Simulation summary

compound & space group & case & theory & remark & result & expt. \\
\hline
ZrNiCuSi₂ & I4̄m2 & niobium atom occupying a zirconium lattice site (Nb(Zr)), site fraction 1/5 & SevenNet-l3i5 (machine-learned potential) & - & substitution energy E_sub 1.39 eV & - \\
ThCr2Si2-type RbCo₂Se₂ & I4/mmm & (1 0 1)-oriented surface, 11.0-Å-thick slab & DFT-r2SCAN & - & mean nearest-neighbour distance 2.606 angstrom; distance between the top and bottom atomic planes of the slab 10.33 angstrom; closest atom–atom distance 2.342 angstrom & - \\
MnAu5Cu & P4/mmm & neutral Mn interstitial, 28-atom cell & vdW-DF-cx & - & average DOS within approximately ±0.4 eV of the Fermi level 0.366 states/eV per atom; spin polarization near the Fermi level -28.93 %; total spin moment ms of the cell 21.8 μB; maximum local spin moment 4.173 μB & - \\
Cs₂Po₅ & C2/m & (0 0 1)-oriented surface, 10.6-Å-thick slab & DFT-r2SCAN & - & EA 2.88 eV & - \\
Ti₃NiS₆ & P3̄1c & zirconium atom occupying a titanium lattice site (Zr(Ti)) (site 2 of 2), site fraction 1/12 & DFT-r2SCAN & - & substitution energy E_sub -0.36 eV & - \\
chalcopyrite AgInS₂ & I4̄2d & molybdenum atom occupying an indium lattice site (Mo(In)), site fraction 1/8 & M11 & - & total spin moment ms of the cell 1 μB; maximum local spin moment 0.828 μB & - \\
ordered CaMg₀.₅Zn₁.₅ & R3̄m & neutral interstitial zinc (Znᵢ), calculated in a cell of 24 atoms & DFT-r2SCAN & doubtful: the result may have an error that comes from the set-up or the analysis & maximum atomic displacement in the host lattice 1.614 angstrom & - \\
NaBeSb & P6₃/mmc & (112̄0)-oriented surface, 4.1-Å-thick slab & DFT-HSE06 & - & VBM depth below vacuum 4.71 eV & - \\
V6RhPt & Pm-3 & Ir substituting for Rh, 1 in 4 & r2SCAN+SOC & - & substitution energy E_sub -0.83 eV & - \\
Pt₂Si & P31m & - & DFT-PBEsol & - & length of lattice vector a 6.483 angstrom; lattice parameter c 3.553 angstrom & - \\
K2SrTa2O7 & I4/mmm & F substituting for O (site 1 of 3), 1 in 14 & DD-RSH-CAM & doubtful: the result may have an error that comes from the set-up or the analysis & theoretical largest energy gap near the Fermi level 4.049 eV & K2SrTa2O7 (I4/mmm): optical gap = 3.8 eV (roughly, at an unstated temperature, by diffuse reflectance, on a powder) \\
YInI6 & C2 & - & r2SCAN+D3(BJ) & - & cell volume per atom 41.6 A^3/atom & - \\
Mo2CSi & P-6m2 & (11-20) surface, 8.9 Å film & DFT-r2SCAN & - & surface formation energy 2.49 J m⁻² & - \\
TaMn₂Ga & P4/mmm & scandium atom occupying a tantalum lattice site (Sc(Ta)), site fraction 1/8 & GAM & doubtful: it includes the strain energy of another functional's geometry & substitution energy E_sub -0.10 eV & - \\
TiGeN₂O & Cc & aluminum atom occupying a germanium lattice site (Al(Ge)), site fraction 1/6 & DFT-PBEsol & - & substitution energy E_sub -0.82 eV & - \\
NbS₂ & P4₂/mnm & - & HISS & - & cell volume per atom 20.0 A^3/atom & - \\